First-principles data

rhombohedral HgB2TiO6 (R-3), -1.5% biaxial strain parallel to (0001) by GGA-PBE → energy relative to the unstrained cell 4.072 meV/atom, mean in-plane stress, positive in tension -3.950 GPa
AgSe (C2/c) by DFT-LDA → density 7.726 g/cm³, mean distance to the nearest neighbour 2.527 Å, lattice constant a 6.432 Å, lattice constant b 4.106 Å, lattice constant c 6.412 Å, β of the conventional cell 108.5 °
CuAsSe2 (P-4m2) by GGA-PBEsol → density of states within about 0.2 eV of the Fermi level 0.361 states/eV per atom, mean Fermi velocity 3.959 10⁵ m/s, energy relative to the R3m structure -2.82 meV/atom
moschelite (HgI), external pressure of 3 GPa by LDA (VWN) → electron effective mass 0.15 electron masses
cubic AlPdZn2 (F-43m) by vdW-DF → density of states within about 0.2 eV of the Fermi level 0.210 states/eV per atom, mean Fermi velocity 12.85 10⁵ m/s
rock salt AgBr (Fm-3m), external pressure of 1.5 GPa by GW (G0W0@PBE) → calculated smallest direct gap 3.829 eV; vs measured: AgBr (phase not stated) at ambient pressure: smallest direct gap 4.44 eV (4.2 K, exciton peak plus binding energy, optical absorption)
monoclinic Cd2Si2P3I3 (Cm), external pressure of 1 GPa by rev-vdW-DF2 → density of states within about 0.2 eV of the Fermi level 0.230 states/eV per atom
Ga4AlN5 (I-4m2), +1.5% biaxial strain in the (100) plane by GGA-PBE → hole mass (harmonic mean over directions) 0.395 m_e, energy relative to the unstrained cell 6.050 meV/atom, mean in-plane stress, positive in tension 5.628 GPa
tetragonal Ni7Pt5Fe4 (P-4m2), [100], [001] shear strain component = +3% by GGA-PBEsol → density of states within about 0.4 eV of the Fermi level 0.902 states/eV per atom, spin polarisation near the Fermi level -51.03 %, largest spin moment on one atom 3.024 μB, energy relative to the unstrained cell 4.531 meV/atom, shear stress 3.963 GPa
rhombohedral ZrHfC2 (R-3m), [0001], [1-100] shear strain component = +1.8% by GGA-PBEsol → mean distance to the nearest neighbour 2.306 Å, shortest distance from Zr to its first shell of neighbours 2.318 Å, longest distance from Zr to its first shell of neighbours 2.352 Å
Sn2Si3 (R-3m) by GFN1-xTB (tight binding) → volume 26.0 Å³ per atom
SbZn3 (Pm-3m) by GGA-PBEsol → volume 17.9 Å³ per atom
tetragonal ZrO2, -1.5% biaxial strain parallel to (100) by HSE06@PBE → calculated band gap 5.98 eV; vs measured: unstrained ZrO2 (tetragonal, P42/nmc): band gap 5.8 eV
trigonal Ge3Si (P3m1), -3% biaxial strain parallel to (0001) by GGA-PBE → lattice constant a 3.884 Å, lattice constant c 13.26 Å, density 4.716 g/cm³, mean distance to the nearest neighbour 2.402 Å, shortest distance from Ge to its first shell of neighbours 2.391 Å, longest distance from Ge to its first shell of neighbours 2.485 Å
smithsonite (ZnCO3) by GGA-PBEsol (remark: without LO-TO splitting) → highest zone-center phonon 1404 cm⁻¹; vs measured: highest zone-centre phonon 1408 cm⁻¹ (powder, Raman)
tetragonal PbScSe2I (I-4m2) by AM05 → hole mass (harmonic mean over directions) 2.325 m_e
rock salt InN, +0.8% [001] uniaxial strain by rSCAN → calculated band gap 0.40 eV; vs measured: unstrained InN (phase not stated): band gap 0.7 eV (approximate, revised value)
orthorhombic InCdScO4 (Imma), +1.5% [100] uniaxial strain by r²SCAN → electron effective mass 0.28 electron masses
Ru2O3 (R-3c) by PET-OMat-S (machine-learned potential) → shear modulus (Hill average) 54.23 GPa, Young's modulus (Hill average) 150.3 GPa, elastic constant C11 276.4 GPa, elastic constant C12 220.8 GPa, elastic constant C13 193.7 GPa, elastic constant C33 227.6 GPa
hexagonal ZnS (P63/mmc) by GGA-PBEsol → formation energy -0.53 eV per atom; vs measured: ZnS (phase not stated): formation enthalpy -205.3 kJ/mol (298 K)
trigonal Sc2YN3 (P-3m1), -1% biaxial strain parallel to (10-10) by CHGNet 0.3.0 (machine-learned potential) → energy relative to the unstrained cell 2.157 meV/atom, mean in-plane stress, positive in tension -2.881 GPa
In3GaAs2Sb2 (R3m), +0.5% uniaxial strain along [11-20] by vdW-DF-cx → energy relative to the unstrained cell 0.124 meV/atom, uniaxial stress, positive in tension 0.279 GPa
monoclinic Sb4S3Te3 (C2/m) by PET-MAD-S 1.6+D3(BJ) (machine-learned potential) → formation energy -0.19 eV per atom
SnZrS4, ultrathin sheet by GGA-PBEsol → formation energy -0.94 eV per atom